Computed values

When ordered In₀.₈Al₀.₂N (space group Cm) is calculated with PET-OMat-S+D3(BJ) (machine-learned potential), the mean atomic volume is 14.5 Å^3/atom.

We ran hybrid DFT (HSE06) on Ag₃Cu₃Ga₂ (space group Pmmm) and found that its mean atomic volume is 15.0 Å^3/atom.

We ran PET-MAD-S 1.6 (machine-learned potential) on Al₈Pb (space group I4/mmm) and found that its mean atomic volume is 17.8 Å^3/atom.

We ran MACE-MPA-0 (machine-learned potential) on Sb₂Se (space group C2/m) (remark: doubtful: it relaxed to a cell whose proportions differ from the given one's by over 8%) and found that its mean atomic volume is 34.7 Å^3/atom.

We ran PET-MAD-S 1.6 (machine-learned potential) on CaCuZn₂Se₄ (space group I4̄2m) (+1.2% uniaxial strain parallel to [110]) and found that its mean atomic volume is 25.0 Å^3/atom.

We ran rev-vdW-DF2 on VMo3Se6Te2 (space group P3m1) and found that its mean atomic volume is 21.5 Å^3/atom.

When SrPd₅Ge₂ (space group Immm) (at 3 gigapascals) is calculated with DFT (PBEsol), the mean atomic volume is 17.0 Å^3/atom.

When Rb₃NbTe₄ (space group I4̄3m) is calculated with MACE-MPA-0 (machine-learned potential), the mean atomic volume is 44.5 Å^3/atom.

We ran rigid-ion Morse (force field) on Zn₄SiGe₃O₁₂ (space group Cm) ((010) biaxial strain, ε = +1%) and found that its mean atomic volume is 13.7 Å^3/atom.

When W₂Ti (space group Cmcm) is calculated with DFT (PBEsol), the mean atomic volume is 15.6 Å^3/atom.

We ran rVV10 on nevskite (BiSe) (+0.75% uniaxial strain parallel to [11̄00]) and found that its mean atomic volume is 31.1 Å^3/atom. Experiment gives unstrained BiSe (Fm-3m) a volume of 26.87 Å³/atom (diffraction).

When B₃AlN₃As (space group Pmm2) is calculated with DFT (PBEsol), the mean atomic volume is 9.9 Å^3/atom.

We ran MACE-MPA-0 (machine-learned potential) on MnPd₂Au (space group Fm3̄m) and found that its mean atomic volume is 16.2 Å^3/atom.

When In₂S₃ (space group R3̄c) (+0.75% uniaxial strain parallel to [0001]) is calculated with DFT (PBEsol), the mean atomic volume is 22.0 Å^3/atom. In the lab, unstrained In2S3 (R-3c) shows a volume of 21.83 Å³/atom (diffraction).

When Ag₂Cu₃CoSn₂ (space group Pm) (at 2 gigapascals) is calculated with PET-OMat-S (machine-learned potential), the mean atomic volume is 15.5 Å^3/atom.

We ran DFT (r2SCAN) on delta-AuSn (space group P6₃/mmc) ((0001) biaxial strain, ε = -2%) and found that its mean atomic volume is 22.5 Å^3/atom. Measurements on unstrained AuSn (P63/mmc) find a volume of 22.35 Å³/atom (diffraction).

We ran DFT (LDA) on Li₇NbO₆ (space group R3) ((112̄0) biaxial strain, ε = +1%) and found that its mean atomic volume is 9.0 Å^3/atom.

We ran SOGGA11 on Ba₂RuPdZn (space group Imm2) and found that its mean atomic volume is 26.1 Å^3/atom.

We ran DFT (LDA) on AgSn₂Sb (space group R3̄m) and found that its mean atomic volume is 25.0 Å^3/atom.

When HfPd₂Cu (space group I4/mmm) is calculated with DFT (r2SCAN), the mean atomic volume is 15.2 Å^3/atom.

When Ir3CuAl4 (space group P4/mmm) is calculated with DFT (PBEsol), the mean atomic volume is 13.2 Å^3/atom.

When Mg₅CuNi₂O₈ (space group P4/mmm) is calculated with DFT (r2SCAN) (remark: doubtful), the mean atomic volume is 9.2 Å^3/atom.

When CuNi₃Sn₃ (space group Cm) is calculated with PET-OMat-S (machine-learned potential), the mean atomic volume is 17.0 Å^3/atom.

When CH₈AsN₃O₄ (space group P2₁/c) (at 8 gigapascals) is calculated with PET-MAD-S 1.6+D3(BJ) (machine-learned potential), the mean atomic volume is 7.3 Å^3/atom. Measurements on CH8AsN3O4 (P21/c) at ambient pressure find a volume of 9.58 Å³/atom (295 K, diffraction).

We ran DFT (PBEsol) on Zr₅Ni₂Au (space group P4̄m2) and found that its mean atomic volume is 18.1 Å^3/atom.

We ran r²SCAN-L on Zr₂S (space group P6₃/mmc) and found that its mean atomic volume is 20.4 Å^3/atom.

When NaMg3CdP3 (space group Pmm2) is calculated with DFT (r2SCAN), the mean atomic volume is 22.9 Å^3/atom.

When SnGe2SSe5 (space group Cm) is calculated with PET-OMat-S+D3(BJ) (machine-learned potential), the mean atomic volume is 23.1 Å^3/atom.

When Cs4K2SbP (space group P-6m2) (-1% uniaxial strain along [0001]) is calculated with hybrid DFT (HSE06), the mean atomic volume is 46.7 Å^3/atom.

When TaPt₂Pd (space group Pmmn) ((001) biaxial strain, ε = +0.8%) is calculated with DFT (PBEsol), the mean atomic volume is 15.3 Å^3/atom.

We ran BEEF-vdW on Ti₂FeIr₂CuGa₂ (space group P4̄m2) ((001) biaxial strain, ε = -0.5%) and found that its mean atomic volume is 14.1 Å^3/atom.

When MnSn2TaO8 (space group Immm) is calculated with hybrid DFT (HSE06), the mean atomic volume is 11.6 Å^3/atom.